formula & space group & system & functional & V/N [A^3/atom] & lab value \\
\hline
Ni$_{7}$SnP$_{2}$ & I4/mmm & - & r2SCAN & 12.0 & - \\
K$_{2}$UO$_{4}$ (potassium monouranate) & I4/mmm & - & HSE06 & 17.8 & volume = 17.62 Å³/atom (diffraction) \\
HfFeGe & P-62m & - & r2SCAN & 15.5 & - \\
Ba$_{7}$HgAl$_{16}$O$_{32}$ & P1 & - & r2SCAN & 14.8 & - \\
ScF$_{2}$ (scandium(II) fluoride) & Fm$\bar{3}$m & non-spin-polarized & r2SCAN & 11.8 & - \\
Dy$_{4}$HgSe$_{2}$ & I4/mmm & - & r²SCAN+rVV10 & 25.8 & - \\
Ho$_{2}$Te$_{3}$ (diholmium tritelluride) & Fddd & - & r²SCAN+rVV10 & 34.0 & - \\
InN (indium(III) nitride) & - & - & HSEsol & 15.1 & volume = 15.39 Å³/atom (diffraction) \\